* rhombohedral BiCsLiTl in R3m: GGA-PBEsol calculated band gap 0.3 eV
* cubic Fe2RhTi in F-43m: PBEsol+SOC calculated band gap 0.0 eV
* trigonal BaTiSe3 (barium titanium selenide) in P3m1, (11-20) face, 6.8 Å film: MS2 calculated band gap 1.5 eV [measured: bulk BaTiSe3 (P31c): band gap = 0.2 eV (lowest absorption edge in polarised infrared transmission)]
* orthorhombic Cd4HgSSe4 in Imm2: HSE calculated band gap 1.2 eV
* orthorhombic BrCa3ClIP in Pmmm: QSGW calculated band gap 3.6 eV
* BiIn3Se6 in P21/m: HSE calculated band gap 1.8 eV
* tetragonal AuPd4Zn5 in P4/mmm: HSE12s calculated band gap 0.0 eV
* Ca2YGa6 in P6/mmm, (10-10) surface, 12.7 Å film: HSE calculated band gap 0.0 eV
* orthorhombic CdMgTe3Zn in Imm2, (010) face, 11.2 Å film: HSE calculated band gap 2.5 eV
* rhombohedral AsCsPb in R3m: HISS calculated band gap 0.8 eV
* rhombohedral Ca2Si2SrZn2 in R-3m, (11-20) face, 6.3 Å film: HSE calculated band gap 0.0 eV
* GeC3 in P-4m2: r²SCAN calculated band gap 1.6 eV